First-principles data

TmCuS2 in Pnma, no. 62 / r²SCAN+rVV10 / formation energy from the elements: -1.62 eV atom⁻¹
NbMo5 in Cmmm, no. 65 / r2SCAN / formation energy from the elements: -0.06 eV atom⁻¹
Sr2MnNbO6 in I4/m, no. 87 / r²SCAN+U / formation energy from the elements: -3.02 eV atom⁻¹
Ni2MnTe3 in Pmmn, no. 59 / r²SCAN+rVV10 / formation energy from the elements: -0.23 eV atom⁻¹
Ho2TaPt9 in P4/mmm, no. 123 / r2SCAN / formation energy from the elements: -1.03 eV atom⁻¹
ordered MgSe0.75S0.25 in R3m, no. 160 / r²SCAN+rVV10 / formation energy from the elements: -1.49 eV atom⁻¹
AuSi15B8P8 in C2, no. 5 / r2SCAN / formation energy from the elements: -0.13 eV atom⁻¹
La5Te4I in R-3m, no. 166 / r²SCAN+rVV10 / formation energy from the elements: -1.70 eV atom⁻¹
BaYFeO4 in Pnma, no. 62 / r²SCAN+U / formation energy from the elements: -2.96 eV atom⁻¹
YFe3 in R-3m / r2SCAN / formation energy from the elements: 0.01 eV atom⁻¹
MnIn31O32 in I4mm / HSEsol / formation energy from the elements: -1.42 eV atom⁻¹
Ba4MgSi2N6 in Fddd / r²SCAN+rVV10 / formation energy from the elements: -1.22 eV atom⁻¹
ScNi in Pm-3m, no. 221 / r2SCAN / formation energy from the elements: -0.46 eV atom⁻¹; vs observed: formation enthalpy = -89.3 kJ/mol (give or take 0.024, by direct synthesis calorimetry)
Nb2PdIn in Pmma / r2SCAN / formation energy from the elements: -0.32 eV atom⁻¹
Mg3MnTe4 in P-4m2 / r2SCAN / formation energy from the elements: -0.94 eV atom⁻¹
Sr2FeWO6 in P21/c / r2SCAN / formation energy from the elements: -2.67 eV atom⁻¹